Simulation summary

According to GGA-PBE, orthorhombic ZrTiSi₂ (Pmc2₁) has an electronic density of states near the Fermi level (within about 0.2 eV) of 0.307 states/eV per atom. According to rev-vdW-DF2, orthorhombic AlBN₂ (Pmma) (under 4.5 GPa) has an average volume per atom of 10.5 Å3/atom. According to GGA-PBEsol, L12 AuCu₃ (Pm3̄m) (lattice parameters set to PdCu₃ values) has an electronic density of states near the Fermi level (within about 0.2 eV) of 0.266 states/eV per atom. At the GGA-PBEsol level, tetragonal NbRu shows an average volume per atom of 15.4 Å3/atom. Measurements on it find a volume of 15.88 Å³/atom (diffraction).